Computed values

| Crystal | Space group | Functional | Cell volume per atom [Å3/atom] | experiment |
|---|---|---|---|---|
| RbLiO8Br2 | #160 | LDA | 19.9 | - |
| Ba2SnTiO6 | #38 | PBE | 14.1 | - |
| Ni3Pb2S2 | #166 | PBE | 18.4 | volume = 17.51 Å³/atom (diffraction) |
| HfZr4CN4 | #44 | PET-OMAD-S (machine-learned potential) | 11.9 | - |